PBEsol predicts that the Ag-In-Sn compound AgInSn (Pmc21) has a bulk modulus of 66 GPa.
PBEsol predicts that Cd2Hg2ZnSe5 (R3m) has a bulk modulus of 53 GPa.
In experiments on ZrO2 (P21/c), the bulk modulus is 187 GPa (single crystal, average of single-crystal elastic constants from Brillouin scattering). PBEsol gives monoclinic ZrO2 (P21/c) a bulk modulus of 180 GPa.
HSE06 predicts that La4PdPtSi6 (lanthanum palladium platinum silicide) (C2) has a bulk modulus of 101 GPa.
MACE-MPA-0 (machine-learned potential) gives ZnY2O4 (zinc yttrium oxide) (Fd-3m) a bulk modulus of 127 GPa.
LDA predicts that PbSiS4 (I-4) (remark: doubtful: it relaxed to a cell whose proportions differ from the given one's by over 8%) has a bulk modulus of 23 GPa.
PBEsol gives the Hf-Rh-Ga compound Hf4RhGa (P4/mmm) a bulk modulus of 138 GPa.
PBEsol gives Hf2Zr2CN3 (Cmmm) a bulk modulus of 268 GPa.